In experiments on unstrained BN (phase not stated), the band gap is 6.4 eV (300 K, indirect). We ran DFT (r2SCAN) on w-BN (P63mc) (-2.4% uniaxial strain along [11-20]) and found that its calculated E_gap is 5.5 eV.
Experiment gives SnCdCu2S4 (tetragonal, I-42m) at ambient pressure a band gap of 1.4 eV. We ran revPBE0 on černýite (SnCdCu₂S₄) (at 6 GPa) and found that its calculated E_gap is 2.0 eV.
When double perovskite Cs2NaScBr6 (Fm-3m) is calculated with DD-r2SCANH, the calculated E_gap is 6.2 eV.
We ran vdW-DF3-opt2 on MoIrRuNb (Pmmm) and found that its calculated E_gap is 0.0 eV.
Experimentally, unstrained Bi12SnO20 (I23) has a band gap of 2.86 eV (powder, 295 K, diffuse reflectance). We ran hybrid DFT (HSE06) on Bi12SnO20 (I23) (-1.2% uniaxial strain along [111]) and found that its calculated E_gap is 3.6 eV.
We ran hybrid DFT (HSE06) on CsVN2 (Fd-3m) and found that its calculated E_gap is 1.3 eV.
We ran DFT-PBEsol on SrMg2P2 (P-3m1) and found that its calculated E_gap is 1.3 eV.
We ran r2SCAN+D3(BJ) on W₃NbS₈ (C2/m) and found that its calculated E_gap is 0.0 eV.
We ran AM05 on Al₅AgTi₄ (P4/mmm) (fixed Ni₄AgAl₅ cell) and found that its calculated E_gap is 0.0 eV.
We ran hybrid DFT (HSE06) on Sn₂Pb₂Se₂STe (Cm) (biaxially strained by +2% in the (001) plane) and found that its calculated E_gap is 0.6 eV.
When Ag₃Cu (Pm3̄m) (fixed PdAg₃ cell) is calculated with PBEsol+SOC, the calculated E_gap is 0.0 eV.
When AgCd2InS4 (I-42m) (at 6 GPa) is calculated with r2SCAN+rVV10, the calculated E_gap is 1.2 eV.
When Al₂TiSr₃O₉ (P3̄m1) (biaxially strained by +1% in the (0001) plane) is calculated with hybrid DFT (HSE06), the calculated E_gap is 0.0 eV.
We ran WC on SnZnAl₂N₄ (Pm) and found that its calculated E_gap is 0.8 eV.
We ran hybrid DFT (HSE06) on AgCuSrGeS₃Se (P1) (at 4 GPa) (remark: doubtful: this method may have relaxed the cell to another structure than the given one) and found that its calculated E_gap is 1.7 eV.
When A15 HgTi₃ (Pm3̄n) is calculated with PBEsol+DMFT, the calculated E_gap is 0.0 eV.